DFT results

HSE06 hybrid DFT gives CaTiO3 (P4mm, no. 99) a calculated smallest direct gap of 4.397 eV. In the lab, CaTiO3 (orthorhombic perovskite, Pnma) shows a smallest direct gap of 3.5 eV (Gamma-Gamma, approximate). PBE+D3(BJ) gives Ca2CdSnCl8 (P4mm, no. 99) (at 1.5 GPa) a calculated smallest direct gap of 2.280 eV. r2SCAN meta-GGA predicts that KNbO3 (Amm2, no. 38) (-0.75% (100) biaxial strain) has a calculated smallest direct gap of 3.075 eV. DFT (PBE) predicts that tetragonal GeO2 (+1% (001) biaxial strain, out-of-plane dimension fixed) has a calculated smallest direct gap of 0.966 eV. When unstrained GeO2 (rutile, P42/mnm) is measured, the band gap is 4.68 eV (10 K, optical absorption). GW (G0W0 from PBE) gives In2PAs (P-4m2) a calculated smallest direct gap of 0.603 eV. HSE06@PBE predicts that K4Li2AsP (Amm2, no. 38) (+1.5% (001) biaxial strain) has a calculated smallest direct gap of 1.563 eV. HSE06@PBE predicts that MgZn3O4 (P3m1) (-3% biaxial strain in the (0001) plane) has a calculated smallest direct gap of 2.801 eV. In the lab, MgZn3O4 (alloy, P63mc) shows a band gap of 3.83 eV (film, optical absorption). B3PW91 gives S (P3121, no. 152) a calculated smallest direct gap of 3.223 eV. HSE06 hybrid DFT predicts that AlN has a calculated smallest direct gap of 5.712 eV. Experimentally, it has a band gap of 6.2 eV (wurtzite, 298 K). r2SCAN+D3(BJ) predicts that Mo2SSe2Te (P21/m, no. 11) (+2.4% (001) biaxial strain) has a calculated smallest direct gap of 1.144 eV. r2SCAN meta-GGA predicts that Al4PAsSb2 (Cm, no. 8) has a calculated smallest direct gap of 0.862 eV. HSE06@PBE gives WMoSSe3 (P3m1, no. 156) (-1.5% (0001) biaxial strain) a calculated smallest direct gap of 2.020 eV.